| crystal | symmetry | system | method | remark | result | measured |
|---|---|---|---|---|---|---|
| trigonal Zn6SSeTe4 | P3m1, no. 156 | - | MN15 | - | computed band gap 2.71 eV | - |
| tetragonal MgGaP | P4/nmm, no. 129 | - | LDA (VWN) | - | density of states within about 0.2 eV of the Fermi level 0.378 states/eV per atom | - |
| tetragonal Ta2Hf2GeSi | P4mm, no. 99 | - | optPBE-vdW | - | formation energy -0.18 eV/atom | - |
| K2Na2TiTe4 | C222 | -2% biaxial strain in the (100) plane | hybrid DFT (HSE06) | without LO-TO splitting | highest zone-center phonon 294 cm-1 | - |
| monoclinic ZrMnAu4 | C2/m, no. 12 | - | hybrid DFT (HSE06) | - | magnetic moment 0.77 μB/atom | - |
| tetragonal ZrVSi | P4/nmm, no. 129 | - | HISS+SOC | - | computed band gap 0.00 eV | - |
| C3S2 | Cmce | at 2 GPa | r2SCANh | - | computed smallest direct gap 2.296 eV | - |
| Ta6Te3S | Amm2 | -3% uniaxial strain along [010], other dimensions held | rVV10 | doubtful | energy relative to the unstrained cell 14.10 meV/atom | - |
| hexagonal molybdenum monophosphide | - | +3.6% [11-20]/[0001] shear strain | DFT (r2SCAN) | - | density of states within about 0.2 eV of the Fermi level 0.375 states/eV per atom; mean Fermi velocity 6.349 10⁵ m/s; energy relative to the unstrained cell 10.04 meV/atom; shear stress 6.225 GPa | - |
| monoclinic Mg2CdZnSe2S2 | C2, no. 5 | - | DFT (PBEsol) | - | shear modulus (Hill average) 19.11 GPa; Young's modulus (Hill average) 51.62 GPa; highest zone-centre vibration of the computed cell 341.1 cm⁻¹; energy of mixing from Mg2CdZnSe4 and Mg2CdZnS4 in the I-42m structure 3.449 meV/atom; Poisson's ratio (Hill average) 0.350; longitudinal speed of sound in a polycrystal 4.606 km/s | - |
| trigonal Hg5MgSe2Te4 | P3m1, no. 156 | - | MACE-MPA-0 (machine-learned potential) | - | bulk modulus 36 GPa | - |
| monoclinic TaNbVSi6 | P2, no. 3 | - | r2SCAN+SOC | - | volume 13.9 Å³/atom | - |
| KIrS2 | R3m | +3% uniaxial strain along [0001], other dimensions held | DFT (PBEsol) | - | energy relative to the unstrained cell 4.638 meV/atom; uniaxial stress, positive in tension 2.703 GPa | - |
| monoclinic Ag4In | C2/m, no. 12 | - | TM | doubtful: it includes the strain energy of another functional's geometry | formation energy -0.06 eV/atom | - |
| fcc copper | - | - | DFT (LDA) | - | volume 10.8 Å³/atom | volume = 11.60 Å³/atom (diffraction) |
| Ba2RuCdO6 | C2/m | - | DFT (PBEsol) | - | volume 14.0 Å³/atom | - |